First-principles data

HSE03 run on V3Ru (space group Cmcm), (001) slab, slab thickness = 6.3 Å finished: density of electronic states g(E) within roughly 0.2 eV on either side of the Fermi level = 0.987 states/eV per atom
r2SCAN+D3(BJ) run on TiTe2 (space group P63mc), sheet, 2 layers finished: work function φ = 4.96 eV [measured: TiTe2 (1T-CdI2 type, P-3m1): work function = 5.5 eV ((001) face, very-low-energy electron diffraction)]
GGA-PBEsol run on ThCd2 (space group P6/mmm), (10-11) slab, slab thickness = 13.3 Å (remark: doubtful) finished: density of electronic states g(E) within roughly 0.2 eV on either side of the Fermi level = 0.862 states/eV per atom
r²SCAN run on ordered Hg0.2Zn0.8Te (space group R3m), (11-20) slab, slab thickness = 4.4 Å finished: surface energy per unit area = 0.21 J/m^2